Computed values

## LiPF6 (Fm-3m)
HSE06 results
calculated Eg (direct): 10.35 eV

## RbTeF6, (11-20) film, about 8 Å thick (on the ordered crystal's own axes), with Br for the outermost F
PBEsol results
mean distance to the closest neighbouring atom: 2.278 Å
z_max − z_min of the atomic positions: 7.810 Å
shortest interatomic distance between a substituted site and the remainder of the film: 2.771 Å

## Sc2SiS (R-3m)
PBEsol results
lowest zone-centre optic mode frequency (negative when imaginary): 194.4 1/cm

## Ru2LaGeSi (I4mm)
optPBE-vdW results
remark: doubtful: it includes the strain energy of another functional's geometry
formation enthalpy: -0.7 eV per atom

## ordered Hf1.5Zr0.5O (Imma)
PBEsol results
formation enthalpy: -1.8 eV per atom

## TaNbW2Co12 (Fmm2)
r2SCAN results
total magnetic moment per atom: 0.8 μ_B/atom

## BiLaCs2Se4 (P2/m), germanium-for-bismuth substitution (Ge_Bi), 1 of 4 replaced
PBEsol results
net μ_spin per cell: 0.978 μB
maximum local spin moment: 0.158 μB

## Sc2PtSn (P21/m), (010) surface, 4.4 Å film
PBEsol results
surface energy per unit area: 1.4 J/m^2

## Al5Ru6Ti (C2/m), indium-for-aluminum substitution (In_Al) (site 1 of 3), 1 of 15 replaced
PBEsol results
density of states within about 0.4 eV of the Fermi energy: 0.756 states/eV per atom

## Zn5AlSeTe5 (P1), close dopant pair
AM05 results
remark: doubtful: it includes the strain energy of another functional's geometry
energy of the pair relative to the two isolated defects: -0.715 eV

## Ca2IrPd3Ga4 (C222), Al substituting for Ga (site 1 of 3), 1 in 12
PBEsol results
energy of substitution: -0.2 eV

## Sn2Te5 (C2/m), (100) surface, 5.8 Å film
HISS results
calculated E_gap: 1.7 eV

## ordered Ga2S1.5Te1.5 (Cm), 2D sheet, 2 ML
r²SCAN+D3(BJ)+SOC results
work function φ: 5.0 eV

## BiAg4Ca (F-43m)
r²SCAN+SOC results
density of states within about 0.4 eV of the Fermi energy: 0.341 states/eV per atom

## (101)-oriented Cu2PS4 surface (I-42m), 13.8 Å slab
PBEsol results
density of states within about 0.2 eV of the Fermi energy: 0.869 states/eV per atom

## (110)-oriented MnP-type IrSi surface (Pnma), 7.0 Å slab
r2SCAN results
work function φ: 4.9 eV
experiment: IrSi (Pnma): work function = 5.08 eV (photoemission in UHV)